Mg₃SSe₂ [Imm2] by DFT-LDA => hole mass (harmonic mean over directions) 0.904 m_e, shear modulus (Hill average) 17.51 GPa, Young's modulus (Hill average) 47.22 GPa, Poisson's ratio (Hill average) 0.349, longitudinal speed of sound in a polycrystal 5.058 km/s
Ge₇Si₅ [C2] by PET-OMat-S (machine-learned potential) => bulk modulus 62 GPa
BaCoOS [Cmcm], +2.25% uniaxial strain along [010] by CHGNet 0.3.0 (machine-learned potential) => volume 20 Å³/atom
copper gallium sulfide [P3m1] by DFT (PBEsol) => density 4.439 g/cm³, mean distance to the nearest neighbour 2.231 Å, lattice constant a 3.729 Å, lattice constant c 6.133 Å, mean distance from the S site to its 4 nearest neighbours 2.295 Å; vs lab value: CuGaS2 (chalcopyrite, I-42d): density = 4.38 g/cm³ (298 K)
SnSiGe2 [P3m1] by DFT (PBEsol) => volume 25 Å³/atom
Nb₅Cu₄Si₄ (niobium copper silicide) [I4/m] by r2SCAN meta-GGA => calculated band gap 0.0 eV
BaIK₃Se₂ [P4/mmm] by rev-vdW-DF2 => bulk modulus 19 GPa
ZrSiO4 [P-421m], at 2.5 GPa by DFT (PBEsol) => calculated smallest direct gap 2.710 eV
SnGe5N8 [R-3m], -2.4% biaxial strain in the (11-20) plane, other dimensions held by HSE06@PBE => calculated smallest direct gap 2.924 eV
SiO2 [Fd-3m], at 3 GPa by MS2 (remark: doubtful) => hole mass (harmonic mean over directions) 1.574 m_e
Pt₃S₄ (platinum sulfide) [Fd3̄m] by DFT (PBEsol) => lowest optical phonon at the zone centre (negative if imaginary) 84.07 cm⁻¹
C₄MoNVW₃ [Cm], +0.75% uniaxial strain along [100] by DFT (PBEsol) => volume 10 Å³/atom
TaV₂MoO₆ (tantalum vanadium molybdenum oxide) [R3], -0.5% uniaxial strain along [0001] by DFT (PBE) => lattice constant a 4.907 Å, lattice constant c 15.27 Å, density 7.430 g/cm³, mean distance to the nearest neighbour 2.003 Å, shortest distance from Ta to its first shell of neighbours 2.065 Å, longest distance from Ta to its first shell of neighbours 2.145 Å
gold(III) oxide [Fdd2] by r2SCAN meta-GGA (remark: doubtful: it includes the strain energy of another functional's geometry) => formation energy -0.2 eV/atom; vs lab value: formation enthalpy = -13 kJ/mol (powder, differential scanning calorimetry of thermal decomposition)
rutile vanadium dioxide [P4₂/mnm], at 6 GPa by DFT (PBEsol) => net magnetic moment 0.3 μB/atom
MgFeO2 [R-3m], +3% uniaxial strain along [1-100] by DFT (PBE) => mean transverse strain -0.775 %